First-principles data

Compound & Space group & System & Functional & Remark & Result & expt. \\
\hline
Ti3HfCN3 & P4mm, tetragonal & - & PBEsol & - & second-order elastic constant C33 570.0 GPa; second-order elastic constant C44 163.1 GPa; Poisson's ratio (Voigt–Reuss–Hill average) 0.218; longitudinal wave velocity of the polycrystalline aggregate 8.263 km/s; transverse elastic wave velocity in the polycrystal 4.960 km/s; θD from the mean sound velocity 756.2 K & - \\
GaBAs2 & P-4m2 & - & GW (G0W0@PBE) & - & calculated direct band gap 1.212 eV & - \\
LaAu & Cmcm, orthorhombic & - & revPBE & - & average DOS within approximately ±0.2 eV of the Fermi level 0.713 states/eV per atom; average Fermi velocity 4.296 10⁵ m/s & - \\
NbSiC2 & P3m1 & - & PBEsol & without LO-TO splitting & highest optical phonon frequency at Γ 811 1/cm & - \\
fcc Ir & Fm-3m & at 7.5 GPa & r2SCAN & - & e-ph coupling constant 0.404; electron mean free path (EMFP) at 300 K 9.334 nm & Ir (Fm-3m) at ambient pressure: electron–phonon coupling constant 0.34 (by McMillan's formula, from Tc and Debye temperature with mu* = 0.13) \\
B3 AlAs & - & -2.4% equibiaxial strain in (110), other strain components zero & GW (G0W0@PBE) & - & calculated band gap Eg 1.81 eV & unstrained AlAs (F-43m): band gap 2.16 eV (approximate) \\
L12 CuPt3 & Pm-3m, cubic & - & PET-OMAD-S (machine-learned potential) & - & volume 14.2 A^3/atom & - \\
tetragonal SrC2 & I4/mmm, tetragonal & uniaxially strained by -2% along [110] & r2SCAN & - & volume 18.8 A^3/atom & unstrained SrC2 (I4/mmm): volume 19.09 Å³/atom (diffraction) \\
rock-salt SrTe & Fm-3m & +3.6% biaxial strain in the (111) plane & HSE06@PBE & - & calculated direct band gap 3.115 eV & unstrained SrTe (Fm-3m): smallest direct gap 3.6 eV (optical spectroscopy) \\
TiCu & P3m1, trigonal & - & LDA & doubtful: it relaxed to a cell whose proportions differ from the given one's by over 8% & average DOS within approximately ±0.2 eV of the Fermi level 0.778 states/eV per atom; average Fermi velocity 2.799 10⁵ m/s & - \\
AgInTe2 chalcopyrite & - & - & HSE06@PBE & - & calculated direct band gap 0.881 eV & smallest direct gap 1.12 eV (300 K, absorption) \\
Al2AsSb & P-4m2, tetragonal & +2.4% strain along [001], no Poisson relaxation & GW (G0W0@PBE) & - & calculated band gap Eg 1.29 eV & - \\
rhombohedral perovskite LaAlO3 & - & biaxially strained by +1% in the (0001) plane & PET-OMat-S (machine-learned potential) & - & strain-induced change in total energy 2.801 meV atom⁻¹; average in-plane stress (σxx + σyy)/2 (tensile > 0) 3.962 GPa & - \\
WAlC2 & P3m1 & - & r2SCAN & - & ΔEf 0.21 eV/atom & - \\
Hf2TiC2N & P-3m1, trigonal & - & PET-OMAD-S (machine-learned potential) & - & volume 11.2 A^3/atom & - \\
NbIn & I41/amd & - & PBEsol & - & ρλ perpendicular to the c-axis 27.99 10⁻¹⁶ Ω m²; (ρλ)_c 12.80 10⁻¹⁶ Ω m² & - \\